DFT results

Formula	Symmetry	Theory	Remark	V/N [Å³/atom]	experiment
AlGa3P3As	Cm	LDA	-	20.6	-
CaMgSi	P-6m2	PET-MAD-S 1.6 (machine-learned potential)	doubtful: it relaxed to a cell whose proportions differ from the given one's by over 8%	24.5	CaMgSi (Pnma): volume 22.68 Å³/atom (100 K, diffraction)
Hf₂CN	P4/mmm	PBE	-	12.1	-
ZrSeTe	P3m1	r2SCAN+rVV10	-	28.5	-
GdN	Fm-3m	PBEsol	-	14.9	volume 15.62 Å³/atom (diffraction)
HAlO2	Pa-3	MACE-MPA-0 (machine-learned potential)	-	6.9	HAlO2 (Pnma): volume 7.37 Å³/atom (diffraction)
InAsS₄	P2/m	PBE+D3(BJ)	-	20.5	-
zinc-blende CdTe	F-43m	PBEsol	-	34.2	volume 34.01 Å³/atom (diffraction)
YMoSe₃	P3m1	PBE+D3(BJ)	-	25.6	-
WMoO6	Amm2	LDA	-	11.9	-
anatase (TiO₂)	-	PBEsol	-	11.4	volume 11.35 Å³/atom (298 K, diffraction)
MnFe2Co	Imm2	PET-OMat-S (machine-learned potential)	-	11.4	-
2H-WTe2	P63/mmc	rev-vdW-DF2	-	25.5	-
ordered Hf₀.₂₅Zr₀.₂₅Ti₀.₅O₂	I-4	r2SCAN	-	10.7	-
ordered GaP₀.₅As₀.₅	C2/m	MACE-MPA-0 (machine-learned potential)	-	22.1	-
ordered W₀.₅Mo₀.₅Si₂	C2/m	PBE	-	13.7	-